r2SCAN predicts that Al₃In₂PAs₄ [I4̄m2] has a V/N of 24.4 Å³ per atom. PBEsol gives HgZn₂AsI₃ [Pm] a V/N of 33.4 Å³ per atom. rVV10 predicts that γ-nitrogen (N) (at 1 GPa) (remark: doubtful: two programs disagree under rVV10) has a V/N of 17.0 Å³ per atom. MACE-MPA-0 (machine-learned potential) predicts that CoPdAgIn [Pmmm] has a V/N of 16.3 Å³ per atom. r2SCAN gives V₂CPb [P6₃/mmc] a V/N of 14.3 Å³ per atom. r2SCAN predicts that Sn₃BaTe₄ [Pm3̄m] has a V/N of 35.7 Å³ per atom. OFR2 predicts that Al₃Ru₂In [P4/mmm] has a V/N of 15.0 Å³ per atom. PET-MAD-S 1.6 (machine-learned potential) predicts that InGaAl2P4 [R3m] has a V/N of 21.7 Å³ per atom. HSE06 gives Sn4AsI2Br3 [C2/m] a V/N of 35.7 Å³ per atom. r2SCAN gives Cu₈Pt₃Ni [P3̄m1] a V/N of 12.5 Å³ per atom. MACE-MPA-0 (machine-learned potential) gives MoCoMn₂O₆ [R3] (remark: doubtful: it relaxed to a cell whose proportions differ from the given one's by over 8%) a V/N of 12.0 Å³ per atom. r2SCAN predicts that Ta₂Sn₂O₇ [C2/m] has a V/N of 13.9 Å³ per atom. As measured, Ta2Sn2O7 (Fd-3m) has a volume of 13.08 Å³/atom (diffraction). LDA gives PdGe [P2₁3] (at 15 GPa) a V/N of 14.0 Å³ per atom. Experiment gives PdGe (Pnma) at ambient pressure a volume of 15.75 Å³/atom (diffraction). PBEsol+D3 predicts that BiSeO [I4/mmm] has a V/N of 20.2 Å³ per atom. PET-MAD-S 1.6 (machine-learned potential) gives A15 GaV₃ [Pm3̄n] (+1.5% biaxial strain in the (001) plane) a V/N of 13.7 Å³ per atom. PBEsol+D3 predicts that Al₂GaZnCd [I4mm] has a V/N of 17.9 Å³ per atom. HSE06 gives PdTe2 [P-3m1] (+1% uniaxial strain along [11-20]) a V/N of 24.5 Å³ per atom. As measured, unstrained PdTe2 (P-3m1) has a volume of 23.90 Å³/atom (113 K, diffraction). MACE-MPA-0 (machine-learned potential) gives Sn₃Ge₃S₂Se₂Te₂ [Cm] a V/N of 27.1 Å³ per atom. PBEsol predicts that PdKNaH₂ [I4mm] has a V/N of 17.6 Å³ per atom. AM05 gives Zn₃Cd₂S₄Se [I4̄m2] a V/N of 22.1 Å³ per atom. Tersoff (force field) gives 33R-SiC (-1% biaxial strain in the (11-20) plane) a V/N of 9.6 Å³ per atom. When unstrained SiC (P3m1) is measured, the volume is 10.34 Å³/atom (diffraction). PBEsol gives ReB₂ [R3̄m] a V/N of 8.8 Å³ per atom. In experiments on ReB2 (P63/mmc), the volume is 9.08 Å³/atom (diffraction). PET-OMat-S (machine-learned potential) predicts that Ir₇Co [Fm3̄m] has a V/N of 14.1 Å³ per atom. LDA predicts that A15 IrNb₃ has a V/N of 16.4 Å³ per atom. In the lab, it shows a volume of 16.89 Å³/atom (diffraction).